Formula	Space group	Case	experimental value	Theory	Remark	Computed smallest valence-to-conduction band gap at the same k-point [eV]
SnGe2SiO8	P2	-	-	HSE06@PBE	-	3.584
C1 Li4 O6 Ti1	No. 5	-2% biaxial strain in the (001) plane	-	HSE06	-	6.306
Ca1 O6 Pb1 Zr2	No. 121	on the lattice of SrPbZr2O6	-	RPBE	-	3.390
SrCaSn2O6	I-42m	-	-	PBE	-	1.803
LiHNb2O6	R3	-	-	PBE	-	3.238
La1 O6 Sc2 Y1	No. 164	-	-	HSE06	-	4.899
beta-NaFeO2-type magnesium silicon nitride	-	-	MgSiN2 (Pna21): smallest direct gap = 6.35 eV (film, optical transmittance)	PBE+D3(BJ)	-	4.642
tetragonal Ruddlesden-Popper Sr₃Hf₂O₇	-	+1.6% biaxial strain in the (001) plane	-	PBE0	-	6.092
Cl1 Mg2 Sb1	No. 156	-	-	PBEsol	-	0.847
wurtzite aluminium phosphide	-	-	AlP (F-43m): smallest direct gap = 3.6 eV (298 K)	PBE	-	2.424
sodium bismuth sulfide	No. 166	+2.25% biaxial strain in the (0001) plane	NaBiS2 (alloy, Fm-3m): band gap = 1.4 eV (nanostructure, optical absorption)	HSEsol	-	2.074
tetragonal BTO	-	-	smallest direct gap = 3.05 eV (298 K, optical absorption)	PBE0	-	4.191
W2S3Se	-	sheet, +1.5% uniaxial strain along a shortest lattice vector	-	LDA	-	1.767
Ge1 O8 Si3	No. 10	+2% biaxial strain in the (010) plane	-	r2SCAN	-	4.423
Ge1 O2 Sn1	No. 36	-	-	HSE06@PBE	-	2.917
CdZn3S2Se2	P3m1	-3.6% biaxial strain in the (0001) plane	-	LDA	-	0.279
4H-silicon carbide	-	-	SiC (cubic, F-43m): smallest direct gap = 6.0 eV (300 K)	PBEsol0	-	5.098
Ba2BiSbO6	R-3	-	-	PW91	-	2.864
Mn2SSe	P-6m2	-	-	r2SCAN	doubtful: the result may owe much to the strain of another method's geometry	0.781
S7 Se1 Ti4	-	sheet, +1.5% uniaxial strain along a shortest lattice vector	-	HSEsol	doubtful: the cells may differ in a second way, such as a distortion that only some of them made, so their differences needn't come from the stated change	0.533
Ge3Si3N8	P-6	-2% biaxial strain in the (0001) plane	-	GLLB-SC	-	5.505
cubic PbZrO3	Pm-3m	-	-	SCAN	-	2.739
Sn2S2SeTe	-	sheet	-	HSE06	doubtful: the step to a band edge, which was taken from another method's bands, may not hold here	0.395
KTO	No. 62	-	KTaO3 (Pm-3m): smallest direct gap = 4.15 eV (295 K, spectroscopic ellipsometry)	PBEsol	-	1.672
TaSbO5	I4mm	at 1.5 GPa	-	HSE06@PBE	-	3.823
SiGe5N8	Pm	+0.75% biaxial strain in the (010) plane	-	HSE06@PBE	-	3.852
Cd2 Mg1 O3	No. 164	-	-	HSE06@PBE	-	1.876
Cl6 In1 K1 Li1 Rb1	No. 216	-	-	r2SCANh	-	4.383
AlPO4	P63mc	-	-	HSE03	-	6.758
lithium hexafluorostannate	No. 162	-	-	LDA	-	4.921
GaBN2	R3m	at 10 GPa	-	r2SCAN	-	3.955
cubic K2TeCl6	Fm-3m	-	-	HSE06+D3(BJ)	-	3.473